DFT results

| Formula | Space group | Case | expt. | Theory | Result |
|---|---|---|---|---|---|
| monoclinic Ti3Se2S2Cl4 | #3 | - | - | HSEsol | calculated electronic band gap 0.82 eV |
| tetragonal Co2Ni3Be | #123 | - | - | DFT-r2SCAN | density ρ 8.39 g/cm³; decomposition energy ΔEd (compound minus competing phases) 28 meV/atom; cohesive energy per atom 4.67 eV/atom; D(EF) 0.56 per eV per atom |
| beta-LiFePO4 | - | - | LiFePO4 (olivine, Pnma): density 3.6 g/cm³ (theoretical (X-ray) density) | r2SCAN+U | density ρ 3.70 g/cm³; decomposition energy ΔEd (compound minus competing phases) 12 meV/atom |
| MnP-type NiSi | - | - | formation enthalpy -86.3 kJ/mol | DFT-r2SCAN | ΔHf -0.47 eV/atom |
| HfWIr2Si2 | P21/m | - | - | DFT-r2SCAN | net magnetic moment μ 0.05 Bohr magnetons per atom |
| trigonal Ti2VH6 | #164 | - | - | DFT-PBE | calculated electronic band gap 0.00 eV |
| defect chalcopyrite ZnGa2S4 | I-4 | - | - | r2SCANh | calculated electronic band gap 3.59 eV |
| tetragonal ZnB2O4 | #82 | - | ZnB2O4 (phase not stated): density 4.2 g/cm³ (single crystal) | DFT-r2SCAN | density ρ 4.32 g/cm³; decomposition energy ΔEd (compound minus competing phases) 34 meV/atom; cohesive energy per atom 5.92 eV/atom |
| tetragonal Ca2MnRuGe2 | #115 | - | - | DFT-r2SCAN | net magnetic moment μ 0.00 Bohr magnetons per atom |
| Y12Pd2Pb3 | I4/mmm | - | - | DFT-r2SCAN | density ρ 6.39 g/cm³; decomposition energy ΔEd (compound minus competing phases) 108 meV/atom; cohesive energy per atom 4.36 eV/atom; D(EF) 0.71 per eV per atom |
| trigonal VW3C3 | #156 | - | - | DFT-r2SCAN | average volume per atom 10.9 Å3/atom |
| tetragonal MnIr3Si | #129 | - | - | DFT-PBE | ΔHf -0.38 eV/atom |
| monoclinic Si2Te3I2 | #12 | - | - | r2SCAN+D4 | ΔHf -0.16 eV/atom |
| Mn3Fe4Co2Si3 | Imm2 | - | - | DFT-PBE | average volume per atom 10.9 Å3/atom |
| monoclinic Fe2O3 | #5 | transition: Curie | Fe2O3 (hematite, R-3c): Curie-Weiss temperature -2940 K | r2SCAN linear response | Weiss constant θ from linear-response Jij -1496 K |
| rhombohedral Li3In2 | #166 | - | - | DFT-r2SCAN | density ρ 4.39 g/cm³; decomposition energy ΔEd (compound minus competing phases) -8 meV/atom; cohesive energy per atom 2.28 eV/atom; D(EF) 0.20 per eV per atom |